Calculated properties

cubic CsMnF3 (Pm-3m) by PBE -> mean atomic volume 16.4 Å^3/atom
NbCoSi (P-62m) by PET-OMat-S (machine-learned potential) -> lowest zone-centre optic mode frequency (negative when imaginary) 96.89 1/cm
In8TeS3Se4 (P3m1) by PBE+D3(BJ) -> formation energy per atom -0.47 eV per atom
MgZn3O4 (Cm), +3% axial strain in the [001] direction by GLLB-SC -> computed band gap E_g 3.05 eV; vs experiment: Mg0.25Zn0.75O (alloy, wurtzite, P63mc): band gap 3.8 eV (film, 300 K, optical absorption)
ScBiFe2O6 (R3), spin-unpolarized by PBEsol -> electronic density of states near the Fermi level (within about 0.2 eV) 0.889 states/eV per atom
Cd2SnGeO6 (R3) by PBE -> formation energy per atom -1.40 eV per atom
BaSrZr2O6 (Amm2) by revPBE (remark: doubtful) -> direction-averaged hole mass m_h (harmonic mean) 1.336 m₀
ZrTiSi4 (Amm2), +1% biaxial strain parallel to (001) by PBE -> maximum first-shell bond length around titanium 2.803 angstrom, out-of-plane strain normal to (001) -0.776 %
MgTi2P2Cl2 (Cm) by r2SCAN -> electronic density of states near the Fermi level (within about 0.2 eV) 0.694 states/eV per atom
RuPt2NiSi2 (R-3m) by LDA -> ρ_calc 11.73 g cm⁻³, average nearest-neighbor distance 2.376 angstrom, unit cell dimension a 3.287 angstrom, lattice parameter c 27.50 angstrom, avg. NN distance at the Ru site (6 neighbors) 2.723 angstrom
MgSc6HfO12 (C2), -0.5% biaxial strain in the (001) plane by PBE -> maximum first-shell bond length around magnesium 2.368 angstrom, out-of-plane strain normal to (001) 0.686 %
NaNbS2 (P6_3/mmc), +3% biaxial strain parallel to (11-20) by AM05 -> computed lowest direct bandgap 1.243 eV
ScInAl2O6 (R3) by revTPSS (remark: doubtful: it includes the strain energy of another functional's geometry) -> formation energy per atom -2.80 eV per atom
SnSbCl (P3m1), at 4 GPa by PBE+D3(BJ) -> volume change -9.682 %
copper indium sulfide (R3m) by PBEsol (remark: doubtful: it includes the strain energy of another functional's geometry) -> formation energy per atom -0.45 eV per atom; vs experiment: CuInS2 (I-42d): formation enthalpy -222 kJ/mol (give or take 0.034, from 902 to 1,110 K, by Knudsen-cell mass spectrometry)
baddeleyite-type titania by PBE -> lowest zone-centre optic mode frequency (negative when imaginary) 124.8 1/cm
Cs2Se (P63/mmc), at 1 GPa by rVV10 (remark: doubtful) -> direction-averaged hole mass m_h (harmonic mean) 0.791 m₀
WMo3 (Cmmm), -1.5% axial strain in the [010] direction by EAM (force field) -> mean atomic volume 15.6 Å^3/atom
NaNbV2O8 (Pmmn) by PBE+U -> unit cell dimension a 3.699 angstrom, cell parameter along the b axis 8.562 angstrom, lattice parameter c 10.16 angstrom
KTiOTe (Pmm2) by PBEsol -> magnetic moment per atom 0.27 μ_B/atom
β-Si3N4 (P63/m), +3% biaxial strain in the (11-20) plane by PBE+D3 -> electron effective mass m* 0.50 m₀; vs experiment: Si3N4 (amorphous): electron mass 0.5 m_e (film, approximate value)
InGaSe2 (R3m) by PBEsol+D3(BJ) -> direction-averaged hole mass m_h (harmonic mean) 0.120 m₀
Sr2HfZrO6 (Pmm2) by MACE-MPA-0 (machine-learned potential) -> isotropic shear modulus μ (Hill approximation) 59.94 GPa, Young's modulus (Voigt–Reuss–Hill average) 157.6 GPa, polycrystalline Poisson's ratio ν (Hill average) 0.315, isotropic aggregate V_P 5.996 km/s, isotropic aggregate V_S 3.118 km/s, Debye temperature Θ_D from the average sound velocity 425.3 K
Sr2InTaO6 (C2/m), +3% biaxial strain in the (100) plane, other dimensions held by HSE06@PBE -> computed lowest direct bandgap 5.090 eV; vs experiment: unstrained Sr2InTaO6 (P21/c): band gap 3.84 eV (powder, diffuse reflectance)
hafnium orthosilicate (Cmmm) by MS2 (remark: doubtful: it includes the strain energy of another functional's geometry) -> formation energy per atom -2.87 eV per atom; vs experiment: HfSiO4 (I41/amd): formation enthalpy -2050 kJ/mol (powder, 298 K, drop solution calorimetry)
Sb2Sn2O7 (Fd-3m) by r2SCAN -> electron effective mass m* 0.40 m₀
MnFe5 (P-3m1), +0.75% biaxial strain parallel to (0001) by PBEsol -> unit cell dimension a 3.963 angstrom, lattice parameter c 4.795 angstrom, ρ_calc 8.509 g cm⁻³, average nearest-neighbor distance 2.392 angstrom, smallest first-neighbour distance of manganese 2.397 angstrom, maximum first-shell bond length around manganese 2.423 angstrom
Sr2CoVO6 (P4/mmm) by PET-OMat-S (machine-learned potential) -> mean atomic volume 11.8 Å^3/atom
Sr2ZrPbO6 (I4/m) by SCAN (remark: doubtful: it includes the strain energy of another functional's geometry) -> energy per atom referenced to the Amm2 structure -68.68 meV per atom
CaCdHg6S8 (P-42m), at 8 GPa by PBE -> unit cell dimension a 5.778 angstrom, lattice parameter c 11.62 angstrom, ρ_calc 6.901 g cm⁻³, average nearest-neighbor distance 2.494 angstrom, smallest first-neighbour distance of calcium 2.603 angstrom, maximum first-shell bond length around calcium 2.603 angstrom
In4Al2P5Sb (Cm) by r2SCAN0 -> computed lowest direct bandgap 1.753 eV
Ba2PbTiO6 (Fm-3m) by PBEsol -> polycrystalline Poisson's ratio ν (Hill average) 0.254, isotropic aggregate V_P 5.956 km/s, isotropic aggregate V_S 3.421 km/s, Debye temperature Θ_D from the average sound velocity 468.5 K